DFT results

RuCaAsF in P4/nmm / PET-MAD-S 1.6 (machine-learned potential) / shear modulus (Hill average): 44.17 GPa / Young's modulus (Hill average): 112.9 GPa / elastic constant C11: 165.7 GPa / elastic constant C12: 72.54 GPa / elastic constant C13: 52.86 GPa / elastic constant C33: 103.7 GPa
CoSc<sub>2</sub>As in Amm2 / SevenNet-0 (machine-learned potential) / shear modulus (Hill average): 26.71 GPa / Young's modulus (Hill average): 74.05 GPa / Poisson's ratio (Hill average): 0.386 / longitudinal speed of sound in a polycrystal: 5.216 km/s / transverse speed of sound in a polycrystal: 2.245 km/s / elastic Debye temperature: 290.7 K
Mg2Y3Sc in P4/mmm / MACE-MPA-0 (machine-learned potential) / shear modulus (Hill average): 22.80 GPa / Young's modulus (Hill average): 57.90 GPa / elastic constant C11: 60.34 GPa / elastic constant C12: 24.87 GPa / elastic constant C13: 38.53 GPa / elastic constant C33: 54.66 GPa
CrLiCs<sub>2</sub>Br<sub>6</sub> in P-3m1 / SevenNet-0 (machine-learned potential) / shear modulus (Hill average): 4.00 GPa / Young's modulus (Hill average): 10.72 GPa / elastic constant C11: 18.76 GPa / elastic constant C12: 9.28 GPa / elastic constant C13: 4.06 GPa / elastic constant C33: 27.98 GPa
Ni<sub>7</sub>W<sub>6</sub> in R-3m / EAM (force field) / shear modulus (Hill average): 90.26 GPa / Young's modulus (Hill average): 237.2 GPa / elastic constant C11: 367.2 GPa / elastic constant C12: 160.3 GPa / elastic constant C13: 131.6 GPa / elastic constant C33: 334.6 GPa
Mo2AlC in R3m / MACE-MPA-0 (machine-learned potential) / shear modulus (Hill average): 95.67 GPa / Young's modulus (Hill average): 245.3 GPa / elastic constant C11: 291.7 GPa / elastic constant C12: 112.0 GPa / elastic constant C13: 136.0 GPa / elastic constant C33: 349.1 GPa
Mg6GeO8 in Fm-3m / rigid-ion Morse (force field) / shear modulus (Hill average): 86.12 GPa / Young's modulus (Hill average): 216.2 GPa / elastic constant C11: 242.8 GPa / elastic constant C12: 99.43 GPa / elastic constant C44: 97.33 GPa / Poisson's ratio (Hill average): 0.255
Ga<sub>6</sub>N<sub>3</sub>P<sub>2</sub>As in C222 / DFT-PBEsol / shear modulus (Hill average): 67.45 GPa / Young's modulus (Hill average): 170.0 GPa / Poisson's ratio (Hill average): 0.260 / Vickers hardness (empirical estimate): 10.19 GPa
TlRb<sub>5</sub>Cl<sub>2</sub>Br<sub>4</sub> in Cm / PET-OMat-S (machine-learned potential) / shear modulus (Hill average): 6.53 GPa / Young's modulus (Hill average): 16.81 GPa / highest zone-centre vibration of the computed cell: 128.5 cm⁻¹ / energy of mixing from Tl3ClBr2 and Rb3ClBr2 in the P-3m1 structure: 0.808 meV/atom / Poisson's ratio (Hill average): 0.286 / longitudinal speed of sound in a polycrystal: 2.503 km/s
Nb<sub>3</sub>TiC<sub>2</sub>N<sub>2</sub> in I4/mmm / PET-OMat-S (machine-learned potential) / shear modulus (Hill average): 141.4 GPa / Young's modulus (Hill average): 364.2 GPa / elastic constant C11: 570.3 GPa / elastic constant C12: 150.3 GPa / elastic constant C13: 140.7 GPa / elastic constant C33: 567.5 GPa
SnSe<sub>5</sub> in C2/m / rVV10 / shear modulus (Hill average): 15.43 GPa / Young's modulus (Hill average): 40.30 GPa / Poisson's ratio (Hill average): 0.306
monoclinic Cd2SSeTeZn in Cm / MACE-MPA-0 (machine-learned potential) / shear modulus (Hill average): 14.66 GPa / Young's modulus (Hill average): 39.32 GPa / highest zone-centre vibration of the computed cell: 261.9 cm⁻¹ / energy of mixing from Cd2ZnS2Te and Cd2ZnSe2Te in the P3m1 structure: 0.005 meV/atom / Poisson's ratio (Hill average): 0.341 / longitudinal speed of sound in a polycrystal: 3.456 km/s
ordered KIn<sub>0.25</sub>Ga<sub>0.75</sub>S<sub>2</sub> in P1 / MACE-MPA-0 (machine-learned potential) / shear modulus (Hill average): 14.10 GPa / Young's modulus (Hill average): 36.10 GPa / highest zone-centre vibration of the computed cell: 364.7 cm⁻¹ / energy of mixing from KInS2 and KGaS2 in the Pna21 structure: 1.773 meV/atom / Poisson's ratio (Hill average): 0.280 / longitudinal speed of sound in a polycrystal: 4.058 km/s
ordered Ba<sub>0.5</sub>Ca<sub>0.5</sub>Ni<sub>2</sub>Ge in P-6m2 / PET-OMat-S (machine-learned potential) / shear modulus (Hill average): 30.94 GPa / Young's modulus (Hill average): 80.66 GPa / elastic constant C11: 170.8 GPa / elastic constant C12: 76.36 GPa / elastic constant C13: 19.38 GPa / elastic constant C33: 93.74 GPa
NbTiCN in P-6m2 / PET-MAD-S 1.6 (machine-learned potential) / shear modulus (Hill average): 102.1 GPa / Young's modulus (Hill average): 263.6 GPa / elastic constant C11: 321.9 GPa / elastic constant C12: 224.5 GPa / elastic constant C13: 54.07 GPa / elastic constant C33: 589.9 GPa [experiment: NbTiCN (alloy, Fm-3m): Young's modulus 460 GPa (sound velocity)]
SnPb<sub>4</sub>Se<sub>2</sub>Te<sub>3</sub> in Cm / DFT-PBEsol / shear modulus (Hill average): 27.97 GPa / Young's modulus (Hill average): 70.14 GPa / Poisson's ratio (Hill average): 0.254 / longitudinal speed of sound in a polycrystal: 3.253 km/s / transverse speed of sound in a polycrystal: 1.869 km/s